First-principles data

| Formula | Symmetry | System | expt. | Method | Remark | Result |
|---|---|---|---|---|---|---|
| Cs (cesium) | Im3̄m | - | - | MS2 | - | net spin moment 0.00 μ_B/atom |
| Cu₂O₂Pb | C2/c | - | a = 8.223, b = 8.289, c = 6.015 Å (diffraction, on the paper's own axes) | vdW-DF2 | - | lattice parameter a 8.542 angstrom; lattice parameter b 8.820 angstrom; lattice parameter c 6.200 angstrom; crystallographic angle β 131.67 ° |
| Heusler Ru2HfSn | Fm-3m | - | - | HSE06 hybrid DFT | - | cell volume per atom 16.2 Å^3/atom |
| calomel (mercurous chloride) | - | lattice parameters and atomic positions from r2SCAN+rVV10 | band gap 3.5 eV | B3LYP | - | theoretical energy band gap 3.60 eV |
| LiGaS₂ (lithium thiogallate) | Pna2₁ | r2SCAN-optimized structure | band gap 4.15 eV (orthorhombic Pna21, single crystal, optical absorption) | G0W0 from r2SCAN, plus r2SCAN's shift by spin-orbit coupling | - | theoretical lowest direct bandgap 4.89 eV |
| T′-neodymium cuprate | - | - | - | DFT (PBEsol) | the same as without the splitting, since it is a metal in PBEsol | top Γ-point phonon frequency ν_max with the long-range dipole-dipole (LO-TO) correction 513 cm⁻¹ |
| sillenite-type Bi₁₂GeO₂₀ | - | r2SCAN-optimized structure | - | G0W0 from HSE06 | - | theoretical lowest direct bandgap 4.50 eV |
| pyrochlore lanthanum zirconate | - | - | bulk modulus 171 GPa (pyrochlore, 298 K, value for fully dense material, ultrasonic pulse-echo) | r2SCAN+rVV10 | - | bulk modulus B_0 173 GPa |
| tiemannite (mercury selenide) | - | - | formation enthalpy -58.6 kJ/mol (sphalerite) | r2SCAN meta-GGA | - | E_form -0.25 eV atom⁻¹ |
| Mn3Al2Si3O12 | Ia-3d | - | a = 11.62 Å (291.9 K, X-ray powder diffraction at 18.7 °C) | RPBE | - | lattice parameter a 11.840 angstrom |
| SrO2 | I4/mmm | - | c = 6.59 Å (CaC2 type) | r2SCAN meta-GGA | - | lattice parameter c 6.661 angstrom |
| fluorite CdF2 | Fm-3m | - | formation enthalpy -2.42 eV/atom (298 K, thermochemical tables) | r2SCAN-L | - | E_form -2.39 eV atom⁻¹ |